Computed values

| crystal | symmetry | case | method | volume per atom [Å3/atom] | measured |
|---|---|---|---|---|---|
| copper cadmium sulfide (CuCdS2) | P-4m2, #115 | - | PBE | 21.6 | - |
| calcium cadmium phosphide (CaCd2P2) | P-3m1, #164 | +1.6% strain applied along the [11-20] axis | PBEsol | 21.9 | unstrained CaCd2P2 (P-3m1): volume = 22.28 Å³/atom (diffraction) |
| 4H-CSi | P63mc, #186 | starting from the P63mc structure | PBEsol | 10.4 | CSi (R3m): volume = 10.36 Å³/atom (diffraction) |
| Mg2La | Cmcm | - | PET-MAD-S 1.6 (machine-learned potential) | 28.1 | Mg2La (Fd-3m): volume = 28.27 Å³/atom (diffraction) |
| Ba3ZrTi2S9 | P4mm | - | SevenNet-l3i5 (machine-learned potential) | 23.8 | - |
| zirconium titanium silicide (ZrTiSi2) | Pmmm, #47 | pressurized to 3 GPa | MACE-MPA-0 (machine-learned potential) | 16.0 | - |
| Bh CoPt | P-6m2 | at 8 GPa | SevenNet-0 (machine-learned potential) | 13.3 | CoPt (P4/mmm) at ambient pressure: volume = 13.34 Å³/atom (diffraction) |
| NaAuB2Te4 | I422 | - | PBE | 24.2 | - |
| cobalt magnesium oxide (CoMg5O6) | P3m1, #156 | - | rigid-ion Morse (force field) | 12.0 | - |
| In2O3S3V2 | C2, #5 | +1.6% (001) biaxial strain | PBE | 17.4 | - |
| strontium zirconium tin oxide (Sr2ZrSnO6) | I4/m, #87 | +0.8% strain applied along the [001] axis | LDA | 13.2 | - |
| Ga2SSe | P63mc, #186 | -1.5% (0001) biaxial strain | BLYP+D3(BJ) | 22.5 | - |
| wüstite (FeO) | - | +1.5% strain applied along the [111] axis | CHGNet 0.3.0 (machine-learned potential) | 10.6 | unstrained FeO (Fm-3m): volume = 10.12 Å³/atom (298 K, diffraction) |
| O8SiSn3 | R-3, #148 | +0.5% (0001) biaxial strain | MACE-MPA-0 (machine-learned potential) | 10.4 | - |
| ScInO2Se | P2/m | at 15 GPa | AM05 | 14.7 | - |
| Al7P3Sb4 | Imm2 | - | PBEsol+D3(BJ) | 24.8 | - |
| intermetallic Co3Au3Al2 | Fmmm, #69 | - | PBEsol | 13.6 | - |
| SnSSe | P3m1 | P3m1 order with 20% unlike pairs | PET-OMat-S+D3(BJ) (machine-learned potential) | 24.1 | - |
| barium bismuth arsenide (Ba4BiAs) | Cmcm, #63 | - | WC | 39.4 | - |
| C2NbSi | P3m1, #156 | -1.6% (0001) biaxial strain | PET-OMat-S (machine-learned potential) | 12.2 | - |
| lanthanum iron silicide (LaFeSi) | P4/nmm, #129 | -3% strain applied along the [001] axis | PBEsol | 18.8 | - |
| MoMn4BP | Cmc21 | - | PBE | 11.1 | - |
| GeO8SiZr2 | Cmmm, #65 | - | rigid-ion Morse (force field) | 10.8 | - |
| Ba2NbO6Sb | Pmm2, #25 | - | rev-vdW-DF2 | 15.2 | - |
| β-InSe | - | - | LDA | 27.8 | - |
| Al | - | pressurized to 16 GPa | PET-MAD-S 1.6 (machine-learned potential) | 13.9 | Al (Fm-3m) at ambient pressure: volume = 16.60 Å³/atom (diffraction) |
| scandium gallium aluminum nitride (ScGaAl2N4) | Cm, #8 | -4.5% strain applied along the [010] axis | r²SCAN | 11.4 | - |
| cubic Nb3Sn | - | - | PET-MAD-S 1.6 (machine-learned potential) | 18.8 | volume = 18.42 Å³/atom (diffraction) |
| SnSi7 | Cm | +1.5% uniaxial strain along [100] | r²SCAN | 21.9 | - |
| Ta3Ti2WN6 | P3 | +1.2% biaxial strain in the (0001) plane | LDA | 10.8 | - |
| Ga4SSeTe2 | P3m1, #156 | - | PBE+D3(BJ) | 26.4 | - |
| BiBrO4SbY | I4/mmm, #139 | -0.75% (001) biaxial strain | PET-OMat-S (machine-learned potential) | 17.1 | - |